Benchmark for C4O2SCl4 (C2/c)

### Volume
| source | value | notes |
|---|---|---|
| r2SCAN+rVV10 | 18.56 Å³/atom | calculated |
| experiment | 19.09 Å³/atom | 150 K, diffraction |